Ca substituting for Lu in LuCuIn (space group P31m) (1 in 9) was studied in r2SCAN, where its substitution energy equals 0.49 eV. Sc₂VInN (space group P4/mmm, tetragonal) was studied in HSE06, where its density of states within about 0.4 eV of the Fermi energy equals 0.320 states/eV per atom, its spin polarization around the Fermi energy equals 44.76 % and its maximum site-projected spin moment equals 1.986 Bohr magnetons. A neutral Zr-on-Ni antisite (ZrNi) in ZrNi₄Ga (space group F4̄3m, cubic) (24-atom cell) was studied in SCAN, where its density of states within about 0.4 eV of the Fermi energy equals 0.672 states/eV per atom. Within r2SCAN+D3(BJ), RbZnP (112̄0) (space group P6̄m2, hexagonal) (10.1 Å film) is found to have a calculated bandgap of 1.52 eV. Within r2SCAN, CdGeTeO₆ (space group P312, trigonal) is found to have an a-axis length of 5.050 angstrom, a unit cell dimension c of 4.876 angstrom, a crystal density of 6.301 g/cm3, a mean NN distance of 1.950 angstrom and a shortest interatomic distance of 1.899 angstrom. A neutral Al-on-Sc antisite in Sc2Ga2Al (space group P4/mbm) (30-atom cell, from the pure elements) was studied in r2SCAN, where its formation enthalpy equals 2.11 eV. A neutral Br vacancy (site 1 of 2) in FrNbOBr4 (space group C2) (35-atom cell) was studied in r2SCAN (remark: doubtful: the result may have an error that comes from the set-up or the analysis), where its maximum site-projected spin moment equals 0.363 Bohr magnetons. Within LDA, Pd₄P (110) (space group I4₁/a, tetragonal) (7.2 Å film) is found to have a vacuum work function of 5.13 eV. An Ir-for-Ru substitution (IrRu) in Ru₂NiAg (space group Cmmm, orthorhombic) (1 in 18) was studied in r2SCAN+SOC (remark: doubtful: it includes the strain energy of another functional's geometry), where its substitution energy equals -0.27 eV. BaRu₂BP (100) (space group I4mm, tetragonal) (8.0 Å film) was studied in TM, where its density of states within about 0.2 eV of the Fermi energy equals 0.484 states/eV per atom. Within r2SCAN+SOC, a Cl-for-S substitution (ClS) (5-fold site) in BaLaAgS₃ (space group Cmcm, orthorhombic) (1 in 18) (remark: doubtful: it includes the strain energy of another functional's geometry) is found to have a substitution energy of 0.49 eV. Zn2CdO3 (space group Cmc21) was studied in HSE06, where its calculated bandgap equals 1.87 eV. A neutral As interstitial (Asᵢ) in ordered In₀.₄Ga₀.₆As₀.₈Sb₀.₂ (space group I4̄m2, tetragonal) (30-atom cell, from the pure elements) was studied in PET-OMAD-S (machine-learned potential), where its formation enthalpy equals 1.83 eV. The (001) surface of Nb2Pt3 (space group Immm) (7.1 Å film) was studied in HSE06, where its density of states within about 0.2 eV of the Fermi energy equals 0.992 states/eV per atom. Co substituting for Ta in Ta2N (space group P-31m) (1 in 18) was studied in PBEsol+DMFT, where its largest long-lived d-shell local moment in the paramagnetic state equals 0.733 Bohr magnetons and its maximum instantaneous local moment of a d shell equals 1.577 Bohr magnetons. N substituting for Te in Cu2AlTeSe2 (space group Cm) (1 in 6) was studied in PBEsol, where its density of states within about 0.4 eV of the Fermi energy equals 0.538 states/eV per atom. Within r2SCAN, a 2D sheet of ordered BiSbTe₀.₅Se₂.₅ (remark: doubtful) is found to have an electron affinity of 4.91 eV. A slab model of the (010) surface of Pt₅In (about 8 Å thick ({110} on the underlying cubic axes), with Rh for the outermost Pt) was studied in PBEsol+DMFT, where its largest long-lived d-shell local moment in the paramagnetic state equals 0.324 Bohr magnetons, its maximum instantaneous local moment of a d shell equals 1.248 Bohr magnetons and its quasiparticle mass renormalization equals 1.262. Within HSE06, W₂MoVO₈ (010) (space group Cmmm, orthorhombic) (6.8 Å film) (remark: doubtful) is found to have a maximum site-projected spin moment of 2.385 Bohr magnetons. La₂Fe₃ (101̄0) (space group P3̄m1, trigonal) (3.5 Å film) was studied in MS-PBEl, where its vacuum work function equals 3.18 eV. The (010) surface of Cd2ZnSe3 (space group Imm2) (18.9 Å film) was studied in TASK, where its calculated bandgap equals 2.35 eV. Measurements on bulk Cd2ZnSe3 (alloy, P63mc) find a band gap of 1.99 eV (295 K, photoluminescence). Within HSE12, a (001) film of IrSbAs (about 9 Å thick (on the ordered crystal's own axes), with Bi for the outermost As) (remark: doubtful: this k-mesh is coarse for a metal) is found to have a vacuum work function of 4.63 eV. A vanadium-for-Ta substitution in TaPd₅Al (space group P4/mmm, tetragonal) (1 in 4) was studied in mBEEF, where its density of states within about 0.4 eV of the Fermi energy equals 0.176 states/eV per atom, its spin polarization around the Fermi energy equals 25.97 %, its total spin moment per cell equals 1.966 Bohr magnetons and its maximum site-projected spin moment equals 2.008 Bohr magnetons. Cu substituting for Ir in TiIrCoAl (space group P4mm) (1 in 8) was studied in HSE06, where its density of states within about 0.4 eV of the Fermi energy equals 0.326 states/eV per atom.